First-principles data

With optB88-vdW, we obtain for hexagonal MoReTe4 (space group P-6m2) a theoretical band gap of 0.00 eV.

Calculations on CuAu-ordered GaSb0.5As0.5 ((100)-plane biaxial strain: +1.6%) with PBEsol yield a theoretical band gap of 0.00 eV. When unstrained GaSb0.5As0.5 (alloy, F-43m) is measured, the band gap is 0.81 eV.

Calculations on tetragonal BaSrW2O8 (space group I-4) with LDA yield a theoretical band gap of 4.34 eV.

With PBE, we obtain for orthorhombic ordered W0.5Mo0.5Se2 (space group Pmma) ((001)-plane biaxial strain: -0.5%) a theoretical band gap of 0.76 eV. In experiments on W0.5Mo0.5Se2 (monolayer, P63/mmc), the optical gap is 1.57 eV (monolayer, 300 K, photoluminescence).

With GW (G0W0 from PBE), we obtain for monoclinic W3MoS2Se6 (space group Pm) a theoretical band gap of 1.13 eV.

With HSE03, we obtain for orthorhombic lanthanum scandium oxide (LaScO3) (space group Pnma) (with the lattice vectors of LaLuO3) a theoretical band gap of 5.41 eV. When unstrained LaScO3 (Pnma) is measured, the band gap is 6.0 eV (onset of optical conductivity).

Calculations on orthorhombic CdMg3Sn2O8 (space group Imm2) (+2.25% shear deformation between [010] and [100]) with PBE yield a theoretical band gap of 2.00 eV.

With r2SCAN, we obtain for monoclinic Ti2P2As3Cl3 (space group Cm) a theoretical band gap of 0.00 eV.

Calculations on monoclinic KLaSiS4 (space group P21/m) ([100] axis strained uniaxially by -0.5%) with HSE06@PBE yield a theoretical band gap of 3.82 eV.

With PBE, we obtain for BaSrHfTiO6 (space group P4/nmm) a theoretical band gap of 1.82 eV.

Calculations on tetragonal ordered In0.75Ga0.25S (space group I422) (pressurized to 0.5 GPa) with HSEsol yield a theoretical band gap of 0.65 eV.

Calculations on hexagonal lithium iodide ((0001)-plane biaxial strain: +1.2%) with GW (G0W0 from PBE) yield a theoretical band gap of 6.35 eV. In experiments on LiI (P63mc), the optical gap is 6.12 eV (film, exciton spectrum).